DFT results

| crystal | symmetry | system | method | remark | result | lab value |
|---|---|---|---|---|---|---|
| Ge2P2Te5 | P-3m1 | on the lattice of Ge2As2Te5 | r²SCAN+rVV10 | without LO-TO splitting | highest-frequency Γ mode without LO–TO splitting 259 cm^-1 | - |
| CaNi4O8 | R-3m | +1.5% biaxial strain in the (0001) plane | r²SCAN+SOC | - | net magnetization 0.15 Bohr magnetons per atom | - |
| CdHg2S2Se | R3m | - | BEEF-vdW | - | lowest optical-branch frequency at the BZ center (negative for an imaginary mode) 19.84 cm^-1 | - |
| NbIrSn | F-43m | -0.8% biaxial strain in the (001) plane | TASK | - | computed lowest direct band-gap energy E_dir 1.481 eV | - |
| CaSnO3 | Cmcm | - | GGA-PBEsol | - | compression modulus 141 GPa | CaSnO3 (Pnma): bulk modulus = 167.2 GPa (powder, ultrasonic interferometry) |
| TiNbMoCu5 | P4/mmm | - | r²SCAN | - | formation enthalpy 0.06 eV/atom | - |
| VRuNi | P-6m2 | - | PET-OMat-S (machine-learned potential) | - | lowest optical-branch frequency at the BZ center (negative for an imaginary mode) -61.03 cm^-1 | - |
| TaGeSi | Fdd2 | - | GGA-PBEsol | - | computed electronic band gap 0.00 eV | TaGeSi (phase not stated): band gap = 0 eV (metallic, no gap) |
| V2Si | I4/mcm | - | HSE03 | - | mean atomic volume 13.0 Å^3/atom | - |
| Li2LaAlO4 | I-42m | +2.4% biaxial strain in the (110) plane | HSE06+BSE | doubtful | electron–hole binding energy of the lowest direct excitonic state 0.980 eV; E_opt (first bright exciton) 5.724 eV; index of refraction n at a wavelength of 589 nm accounting for electron-hole attraction 1.965 | - |
| Ir5ZnAl4 | P4/mmm | - | HSE06 | doubtful: it includes the strain energy of another functional's geometry | formation enthalpy -1.04 eV/atom | - |
| YAgO2 | C2/m | - | r²SCAN+D3(BJ)-ATM | - | lowest optical-branch frequency at the BZ center (negative for an imaginary mode) 88.59 cm^-1; direction-averaged optical dielectric constant 4.616; long-wavelength index of refraction (isotropic average) 2.148 | - |